* aluminum antimonide (AlSb) (space group P6_3/mmc), (0001)-plane biaxial strain: +1%: DFT-LDA (remark: doubtful) energy relative to the unstrained structure 0.480 meV atom⁻¹
* ordered GaP0.2As0.8 (space group R3m): HISS computed direct band gap 1.956 eV [experiment: GaP0.2As0.8 (alloy, F-43m): band gap 1.62 eV (300 K)]
* titanium zinc germanide (Ti3Zn2Ge) (space group P4/mmm): DFT (PBEsol) transverse wave speed cT in a polycrystalline solid 2.714 km/s, Debye temperature from elastic constants 368.1 K
* Be2Zn2TeSe3 (space group C2): PET-MAD-S 1.6 (machine-learned potential) transverse wave speed cT in a polycrystalline solid 2.752 km/s, Debye temperature from elastic constants 329.1 K
* D022 NbPd3 (space group I4/mmm), -1.5% biaxial strain in the (110) plane, other dimensions held: r2SCAN meta-GGA DOS within ~0.2 eV of EF 0.437 states/eV per atom, average electron speed at the Fermi level 4.860 10⁵ m/s, energy relative to the unstrained structure 11.30 meV atom⁻¹, mean in-plane stress σ∥ (positive = tensile) -8.265 GPa
* cadmium mercury zinc sulfide (Cd3HgZn3S7) (space group R3m): r2SCAN meta-GGA electron effective mass m* 0.16 m0
* PbSnS3 (space group C2/m), on the lattice of BaSnS3: HSE06 hybrid DFT average nearest-neighbour interatomic distance 2.549 angstrom, average of the 9 shortest interatomic distances from the Pb site 3.311 angstrom
* SrNbNO2 (space group Ima2): r2SCAN meta-GGA atomic volume 13.4 A^3/atom
* Sr2ScWS3O3 (space group Cm): PET-OMAD-S (machine-learned potential) bulk modulus B0 99 GPa
* Ba2ZnAl (space group P4/mmm): LAK computed E_gap 0.00 eV
* Ba2PbS2SrTe2 (space group P2/m): vdW-DF-cx (remark: doubtful) reciprocal of the direction-averaged inverse hole effective mass 0.476 m0
* AgAlTe2 (space group P-4m2): SG4 (remark: doubtful) static k value 11.3
* full-Heusler GeMnPd2: HSE06 hybrid DFT net magnetic moment μ 1.13 μ_B/atom [experiment: saturation moment per atom 0.8 μB (L2_1, additional phase present)]
* sodium hafnium oxide (Na2Hf2O5) (space group C2/m), under uniaxial strain of +0.75% in the [100] direction: DFT (PBEsol) static k value 8.9
* AlIn4P4Sb (space group R3m): LAK reciprocal of the direction-averaged inverse hole effective mass 0.268 m0
* ordered WSi0.5Ge0.5 (space group P2/m): HSE06 hybrid DFT atomic volume 14.8 A^3/atom
* CaZn3S4 (space group Amm2): DFT (PBEsol) static k value 9.1
* HgMgZnS2Se (space group Pm): vdW-DF3-opt1 ΔEf -0.80 eV/atom
* Ru-Cu-Co compound Ru2Cu2Co (space group Immm): r2SCAN meta-GGA ΔEf 0.26 eV/atom
* 2H-tin disulfide, at 1.5 GPa: r²SCAN+D3(BJ) (remark: without LO-TO splitting) maximum zone-center phonon frequency (no LO-TO splitting) 349 1/cm [experiment: SnS2 (P-3m1) at ambient pressure: highest zone-centre phonon 339 cm⁻¹ (single crystal, room-temperature far-infrared reflectivity)]
* Sc3Pt2Mg (space group P4/mmm): HSE06 hybrid DFT bulk modulus B0 86 GPa
* GeSi2 (space group Imma), -1% uniaxial strain along [010]: DFT (PBEsol) atomic volume 20.7 A^3/atom
* zinc aluminum zirconium nitride (ZnAl2ZrN4) (space group Pm): DFT (PBEsol) GH 70.78 GPa, isotropic Young's modulus in the Voigt–Reuss–Hill (VRH) scheme 186.6 GPa, Poisson's ratio from the Hill-averaged bulk and shear moduli 0.318, longitudinal sound velocity vl (polycrystalline) 7.566 km/s, transverse wave speed cT in a polycrystalline solid 3.906 km/s
* vanadium niobium germanide (VNbGe4) (space group C2/m): PET-OMAD-S (machine-learned potential) lowest optical-branch frequency at the BZ center (negative for an imaginary mode) 121.7 1/cm